Calculated properties

r²SCAN+rVV10 predicts that tetragonal PrBi2O4Cl (space group P4/mmm, No. 123) has a mass density of 7.86 g/cm3 and a signed distance to the hull of all other phases (positive above) of -58 meV per atom.
r²SCAN+rVV10 predicts that rhombohedral BaPdF6 (space group R-3m, No. 166) has a mean atomic volume of 14.2 A^3/atom.
r²SCAN predicts that tetragonal MnInAlS4 (space group I-4, No. 82) has a computed smallest direct gap of 2.56 eV.
r²SCAN+U+rVV10 predicts that monoclinic NiPdCl4 (space group P2_1/m, No. 11) has a mass density of 4.06 g/cm3 and a signed distance to the hull of all other phases (positive above) of 37 meV per atom.
HSEsol predicts that Ra2SrP2 (space group P-3m1) has a net magnetic moment μ of 0.00 μ_B/atom.
HSE06 predicts that rhombohedral BiAs3 (space group R-3m, No. 166) has a computed E_gap of 0.00 eV.
r²SCAN predicts that YZr2CuGa2 (space group Cmcm) has a mean atomic volume of 20.1 A^3/atom.
r²SCAN predicts that tetragonal Mn2Ir2Al (space group I4/mmm, No. 139) has an energy gain of the FM state over the most stable alternative spin configuration of -346 meV per magnetic atom.
r²SCAN+U gives monoclinic Na3Mn2Sb3O12 (space group P2, No. 3) (remark: the magnetic order is undecided) a largest atom-resolved magnetic moment of 4.18 μ_B, a magnetization of 0.09 T and an energy gain of the FM state over the most stable alternative spin configuration of -4 meV per magnetic atom.
r²SCAN gives tetragonal TaNbNi4 (space group P4/mmm, No. 123) (element: H) an average binding energy per inserted H atom of -0.04 eV.
r²SCAN+U predicts that tetragonal MgMn3Fe8O16 (space group P-4m2, No. 115) has a ΔEf of -1.89 eV per atom.
HSE06 predicts that tetragonal Sr2Hg2Te3F2 (space group I-4m2, No. 119) has a computed smallest direct gap of 1.28 eV.
HSE06 gives cubic double perovskite Cs2AgInBr6 a computed E_gap of 1.28 eV. As measured, it has an optical gap of 2.36 eV (powder, diffuse reflectance).
PBE predicts that monoclinic Nb4IrB4 (space group C2/m, No. 12) has a mean atomic volume of 11.9 A^3/atom.
r²SCAN+rVV10 predicts that cubic KF (space group Fm-3m, No. 225) (spin polarisation off) has a mean atomic volume of 18.4 A^3/atom. Measurements on KF (Fm-3m) find a volume of 19.11 Å³/atom (diffraction).
r²SCANh predicts that tetragonal Na2PdH4 (space group P4/mmm, No. 123) has a net magnetic moment μ of 0.00 μ_B/atom.
r²SCAN+U gives Cs4FeCr2F12 (space group C2/m) a ΔEf of -3.00 eV per atom.
r²SCAN+rVV10 predicts that orthorhombic Cs2MgI2Br2 (space group Pnma, No. 62) has a net magnetic moment μ of 0.00 μ_B/atom.
r²SCAN+D4 predicts that Pt2TeCl6 (space group P-1) has a ΔEf of -0.60 eV per atom.
r²SCAN+U predicts that triclinic Mg2FeWO6 (space group P1, No. 1) has a computed E_gap of 1.31 eV.
r²SCAN predicts that triclinic (N2H4)(Se2Br2)2 (space group P-1, No. 2) has a computed E_gap of 1.16 eV.
r²SCAN+rVV10 gives orthorhombic RbY2SbS5 (space group Fmmm, No. 69) a computed E_gap of 1.57 eV.
r²SCAN gives cubic MnPdSn (space group F-43m, No. 216) a ΔEf of -0.36 eV per atom.
r²SCAN+U predicts that tetragonal Cd6FeO8 (space group I4/mmm, No. 139) has a mean atomic volume of 13.3 A^3/atom.
r²SCAN predicts that triclinic Eu3AuO6 (space group P-1, No. 2) has a net magnetic moment μ of 1.80 μ_B/atom.
r²SCAN gives hexagonal Os2B (space group P6_3/mmc, No. 194) (spin polarisation off) a mass density of 18.69 g/cm3, an E_coh per atom of 7.60 eV per atom and a DOS at the Fermi level of 0.40 per eV per atom.
r²SCAN gives rhombohedral KTa(BO3)2 (space group R-3, No. 148) a G-modulus of 37 GPa and an elastic modulus of 92 GPa.
r²SCAN gives monoclinic Li3Mg2IrO6 (space group C2/m, No. 12) a mean atomic volume of 9.2 A^3/atom.
r²SCAN gives tetragonal Y2Te3 (space group P4_2/nmc, No. 137) a computed smallest direct gap of 0.58 eV.
r²SCAN gives trigonal Nb2Rh6B (space group P-3m1, No. 164) a net magnetic moment μ of 0.00 μ_B/atom.
r²SCAN+rVV10 predicts that triclinic Os3C4O4I8 (space group P-1, No. 2) has a mass density of 5.57 g/cm3 and an E_coh per atom of 4.60 eV per atom.
r²SCAN predicts that K2MnCrO4 (space group I-4) has a mass density of 3.30 g/cm3, a signed distance to the hull of all other phases (positive above) of 72 meV per atom and an E_coh per atom of 4.47 eV per atom.